Simulation summary

* CeYCo4Si4 in C2/m, +2% biaxial strain in the (001) plane, other dimensions held: PET-OMat-S (machine-learned potential) ΔE vs. the undeformed cell 11.59 meV atom⁻¹, half-trace of the in-plane stress tensor (compression negative) 5.903 GPa
* Ba2HfZrO6 in P4/mmm: DFT-r2SCAN (remark: doubtful) direction-averaged hole mass mh (harmonic mean) 1.280 m_0
* Ca2TiTaO6 in P4/mmm, at 12 GPa: DFT-PBEsol mean atomic volume 11 Å³ per atom
* Hf2InNaSe6 in Amm2, orthorhombic, at p = 4 GPa: DFT-PBEsol (remark: doubtful) N(E) within ~0.2 eV of EF 0.167 states/eV per atom
* hexagonal LaCl3: DFT-HSE06 calculated direct band gap 5.683 eV; vs measured: band gap = 7.0 eV
* NiCo2Si6 in I4/mmm, tetragonal, +1% uniaxial strain parallel to [100]: DFT-r2SCAN N(E) within ~0.2 eV of EF 0.226 states/eV per atom, ΔE vs. the undeformed cell 0.982 meV atom⁻¹, axial stress under uniaxial loading (tensile positive) 2.415 GPa
* TiPbO4 in Cmmm, orthorhombic, +2.4% (001) biaxial strain, out-of-plane dimension fixed: DFT-PBEsol calculated band gap Eg 0.7 eV
* TiO2(B) in C2/m, monoclinic, +3.6% uniaxial strain parallel to [010]: DFT-PBEsol me* 2.54 m_0; vs measured: unstrained TiO2 (anatase, I41/amd): electron mass = 1 m_e (smallest effective mass, slightly oxygen-deficient)
* TeO2 in P2_12_12_1, orthorhombic: PBE+D3(BJ) calculated band gap Eg 2.9 eV; vs measured: TeO2 (α, P41212): optical gap = 3.75 eV
* ZrSnO4 in P-3m1, -1.5% biaxial strain in the (0001) plane: GW (G₀W₀@PBE) calculated direct band gap 4.075 eV
* NbTaLuYO8 in P2, monoclinic: MACE-MPA-0 (machine-learned potential) VRH shear modulus G 57.64 GPa, Young's modulus (Voigt–Reuss–Hill average) 150.0 GPa, ν_VRH 0.301, longitudinal wave speed cL in a polycrystal 5.226 km s⁻¹, transverse wave speed cT in a polycrystalline solid 2.787 km s⁻¹, elastic Debye temperature θD 400.3 K
* Ti3WSi4 in Pmm2, orthorhombic, at p = 6 GPa: DFT-PBEsol mean atomic volume 14 Å³ per atom
* GeSSe, sheet: DFT-HSE06 calculated direct band gap 1.376 eV
* In2GeSiO7 in Cm, monoclinic, (001)-plane biaxial strain: -1.5%: DFT-PBE ΔE vs. the undeformed cell 3.139 meV atom⁻¹, half-trace of the in-plane stress tensor (compression negative) -2.362 GPa
* Fe3Cr2O8 in Cmce, orthorhombic: DFT-r2SCAN magnetization M 0.8 μ_B/atom
* CdI2-type HfS2, +2.4% (0001) biaxial strain, out-of-plane dimension fixed: HSE06@PBE calculated direct band gap 2.840 eV
* GeSb2Se4 in I-4m2, tetragonal, at p = 6 GPa: DFT-r2SCAN calculated band gap Eg 0.0 eV
* ScBa2SbO6 in Fm-3m, cubic: MACE-MPA-0 (machine-learned potential) mean atomic volume 14 Å³ per atom
* diamond (C), at p = 4 GPa: PBE0 calculated band gap Eg 6.5 eV; vs measured: C (diamond, Fd-3m) at ambient pressure: band gap = 5.5 eV (298 K)
* ordered Si0.5Ge0.5 in Pmma, orthorhombic, (001)-plane biaxial strain: +0.5%: PET-OMat-S (machine-learned potential) mean atomic volume 22 Å³ per atom
* fcc Ir in Fm-3m: DFT-PBE N(E) within ~0.2 eV of EF 0.983 states/eV per atom, Fermi-surface average of vF 7.411 10⁵ m/s, free-carrier plasma energy averaged over all directions 10.37 eV, (ρλ)_avg over directions 3.754 10⁻¹⁶ Ω m²; vs measured: Ir (Fm-3m): product of resistivity and mean free path = 3.8 10⁻¹⁶ Ω m² (film, 295 K, by Fuchs' model, Fuchs-Sondheimer fit of resistivity against thickness)
* KLaHf2O6 in I-42m: optB88-vdW calculated direct band gap 4.049 eV
* GdOBr in P4/nmm, tetragonal, (001)-plane biaxial strain: -2%: DFT (LDA) maximum site-projected spin moment 6.873 Bohr magnetons
* ordered Ge0.75Sn0.25O2 in Immm, orthorhombic: DFT-PBEsol mean atomic volume 10 Å³ per atom
* ScTeCl, sheet: DFT-HSE06 calculated direct band gap 3.110 eV
* InGa4PAs4 in Cm: DFT-PBE cell length a 13.54 Å, cell parameter along the b axis 4.089 Å, c 10.02 Å, density ρ 4.973 g cm⁻³, average distance from each atom to its closest neighbor 2.470 Å, conventional unit-cell parameter β 119.4 degrees
* NiCoFe in Imm2, orthorhombic, +3% strain along [010], no Poisson relaxation: DFT (LDA) (remark: doubtful) magnetization M 1.4 μ_B/atom; vs measured: unstrained Fe0.333Co0.333Ni0.333 (alloy, Fm-3m): saturation moment per atom = 1.702 μB (5 K, SQUID magnetometry)
* AlB2N3 in Fmm2, orthorhombic, at p = 1 GPa: rev-vdW-DF2 (remark: doubtful) direction-averaged hole mass mh (harmonic mean) 1.012 m_0
* Si4C3Ge in Pm, monoclinic, (001)-plane biaxial strain: -2%: DFT-PBEsol cell length a 5.300 Å, cell parameter along the b axis 3.123 Å, c 5.882 Å, density ρ 3.769 g cm⁻³, average distance from each atom to its closest neighbor 1.932 Å, d_min(Si–first shell) 1.843 Å
* MoTaS2Se2 in P-6m2, hexagonal, +3% uniaxial strain parallel to [1-100]: DFT (LDA) N(E) within ~0.2 eV of EF 0.454 states/eV per atom
* GaAlPAs in P3m1: DFT (LDA) mean atomic volume 21 Å³ per atom
* ScLa3O6 in P3m1, trigonal: DFT-PBEsol calculated direct band gap 3.455 eV